DFT results

Formula; Symmetry; Case; Theory; Remark; Result; measured
SnGeO4; Cmmm; -1% biaxial strain in the (001) plane; GGA-PBE; -; atomic volume 11.0 Å³/atom; -
Al2SeS; P-6m2; lattice parameters set to Ga2SeS values; PBE0@PBE; -; calculated E_gap 2.44 eV; -
IrNi3Ge2Si2; Pm; under biaxial strain of +3% in the (001) plane, other dimensions fixed; PET-OMat-S (machine-learned potential); -; "strain energy per atom 25.29 meV per atom; mean in-plane stress σ∥ (positive = tensile) 9.236 GPa"; -
Sn5S2Se2Te; Imm2; +0.75% equibiaxial strain in (010); LDA; -; atomic volume 26.1 Å³/atom; -
MgSiN2; R3m; -; SCAN; -; calculated minimum vertical band gap 2.063 eV; MgSiN2 (Pna21): smallest direct gap 6.35 eV (film, optical transmittance)
Dy2TbCoAu2; P21/m; -; GGA-PBE; -; atomic volume 22.6 Å³/atom; -
NbMoSi4; Cmmm; -; WC; -; density of states N(E) averaged over approximately EF ± 0.2 eV 0.284 states/eV per atom; -
Ti3V2Ge3; P63/mcm; -; GGA-PBE; -; E_form -0.61 eV atom⁻¹; -
Sr2ZrRuO6; P4/mmm; under 4 GPa; GGA-PBE; -; ΔV/V0 -2.460 %; -
TaSbO5; Pmc21; -; r²SCAN; -; atomic volume 13.7 Å³/atom; -
Ca2FeNbO6; P4/mmm; -; GGA-PBE; -; "density of states N(E) averaged over approximately EF ± 0.2 eV 0.302 states/eV per atom; near-EF spin polarization -45.60 %; largest local magnetic moment (spin contribution) 2.803 Bohr magnetons"; -
La2WO6; Ccce; -; GGA-PBEsol; doubtful; electron effective mass 2.20 m_0; -
MgZn3O4; Cm; -; rigid-ion Morse (force field); -; atomic volume 11.7 Å³/atom; -
In2GaSeS3; P3m1; +3% uniaxial strain parallel to [11-20]; LDA; -; calculated E_gap 0.00 eV; -
Mn3Ni3GeP2; P-6; -; SevenNet-l3i5 (machine-learned potential); -; atomic volume 11.9 Å³/atom; -
L10 PdNi; P4/mmm; -; EAM (force field); -; bulk modulus K 155 GPa; -
HfSnS4; Imma; -0.75% biaxial strain in the (010) plane; GGA-PBE; -; "lattice parameter along the a axis 7.280 Å; lattice parameter b 7.470 Å; c lattice constant 10.55 Å; mass density 4.926 g cm⁻³; mean NN distance 2.569 Å; smallest first-neighbour distance of tin 2.588 Å"; -
TaW2Si6; C222; -; PET-OMat-S (machine-learned potential); -; "arithmetic mean of the Voigt and Reuss shear moduli 131.4 GPa; VRH-averaged elastic modulus E 324.3 GPa"; -
AsSb3Se3Te3; Cm; -; HSE; doubtful: the step to a band edge, which was taken from another method's bands, may not hold here; calculated E_gap 0.28 eV; -
maricite NaMnPO4; -; under biaxial strain of -1.5% in the (100) plane, other dimensions fixed; GGA-PBEsol; not the ground state; magnetic moment 0.71 Bohr magnetons per atom; -
MgZnO2; P3m1; -; PW91; -; relative total energy (C2 phase taken as zero) -22.00 meV per atom; -
TiTaNbCo9; Amm2; -3% uniaxial strain parallel to [001]; PET-OMat-S (machine-learned potential); -; atomic volume 11.7 Å³/atom; -
MgSnO2; R-3m; lattice parameters set to MgZnO2 values; LDA (VWN); -; density of states N(E) averaged over approximately EF ± 0.2 eV 0.139 states/eV per atom; -
Ba2LaTaO6; C2/m; +1% equibiaxial strain in (001); LAK; -; calculated minimum vertical band gap 4.454 eV; -